Simulation summary

Compound  Space group  System  Functional  Remark  Result  observed
InGa4N5  R3m, rhombohedral  -  PET-OMAD-S (machine-learned potential)  -  bulk modulus B0 165 GPa  -
Ge2SiN4  Cc, monoclinic  biaxially strained by -1% in the (001) plane  PBEsol  -  maximum first-shell Si–neighbour separation r_max 1.774 Å; lattice strain perpendicular to the (001) planes 0.644 %  -
IrCo3Si4  R3, rhombohedral  -  GFN1-xTB (tight binding)  -  second-order elastic constant C44 66.91 GPa  -
CsMnP  P4/nmm, tetragonal  FM  MS2  -  magnetic moment 0.66 μB/atom  -
MnZnO3  R32, rhombohedral  -  LDA  -  magnetic moment 0.00 μB/atom  -
4H-ZnS  -  -  PBEsol  -  minimum optical phonon frequency ω_min at the Γ point (imaginary modes negative) 56.81 1/cm; average ε∞ 6.029; mean long-wavelength refractive index 2.455; birefringence Δn (ne − no) 0.012  ZnS (phase not stated): electronic permittivity = 5.14 (298 K), refractive index = 2.3 (visible spectrum); ZnS (wurtzite, P63mc): size of the birefringence = 0.004 (single crystal, at 1400 nm)
In2PSb  P-4m2  -  PBEsol  -  cell volume per atom 24.2 Å³/atom  -
Ge2HfN4  Pm, monoclinic  biaxially strained by +1.5% in the (010) plane  PBE  doubtful  orientationally averaged effective hole mass (harmonic average) 1.285 mₑ  -
Ag3Cu3SnSb  Pmm2, orthorhombic  -  PBEsol  -  cell volume per atom 16.4 Å³/atom  -
Na3LiNb4O12  C2, monoclinic  biaxially strained by +1.5% in the (001) plane  r2SCAN+D3(BJ)-ATM  -  calculated band gap 4.10 eV  -
α-SrMnO3  P63/mmc, hexagonal  +0.8% [1-100] uniaxial strain  PBEsol  not the ground state  highest spin magnetic moment among all atomic sites 2.639 μ_B; strain-induced change in total energy 0.404 meV per atom; uniaxial stress (+ tensile, − compressive) 1.616 GPa  unstrained SrMnO3 (cubic perovskite, Pm-3m): ordered moment = 2.6 μB (for Mn)
ScPdSb  F-43m, cubic  constrained to the ScNiSb lattice  revPBE  -  me* 0.77 mₑ  -
InGa3Al2N6  Cm, monoclinic  -  PBEsol  -  cell volume per atom 11.7 Å³/atom  -
FeCdIn8  C222, orthorhombic  under +5.4% shear between [010] and [100]  WC  -  magnetic moment 0.19 μB/atom  -
Rb2ZrF6  P-3m1  -  PET-OMat-S (machine-learned potential)  -  cell volume per atom 18.6 Å³/atom  volume = 17.60 Å³/atom (diffraction)
TaSi2Ge3  P3m1, trigonal  -  PBE  -  average DOS within approximately ±0.2 eV of the Fermi level 0.644 states/eV per atom  -
GaSiN2  P63/mmc, hexagonal  -  PET-OMat-S (machine-learned potential)  -  minimum optical phonon frequency ω_min at the Γ point (imaginary modes negative) -122.4 1/cm  -
NbMoSe4  -  sheet  vdW-DF-cx  -  E_form -0.68 eV/atom  -
antiperovskite Ca3SbN  -  -2% [110] uniaxial strain  PBEsol  -  density ρ 3.890 g/cm³; mean distance to the closest neighbouring atom 2.576 Å; minimum first-shell distance around N 2.382 Å; maximum first-shell N–neighbour separation r_max 2.409 Å; average transverse strain 0.349 %  -
V2RhO5  Cmcm, orthorhombic  -  PBE+U  -  E_form -2.02 eV/atom  -
TaRuO4  P21/c  -  PBEsol  -  unit-cell parameter a 4.927 Å; lattice parameter b 4.935 Å; lattice parameter c 4.962 Å; density ρ 9.525 g/cm³; mean distance to the closest neighbouring atom 2.012 Å; lattice angle β of the conventional cell 90.82 deg  -
Mg2Zn3O5  Cm, monoclinic  -  PBEsol  -  calculated band gap 1.49 eV  Zn0.6Mg0.4O (alloy, wurtzite, P63mc): optical gap = 4.35 eV (film, 298 K, approximate, excitonic absorption edge, barrier layers, optical transmittance)
In3Ga2Al2As7  R3m, rhombohedral  -  PBEsol  -  cell volume per atom 25.1 Å³/atom  -
Mo3Zr2N5  R-3m, rhombohedral  -  SCAN  -  E_form -0.89 eV/atom  -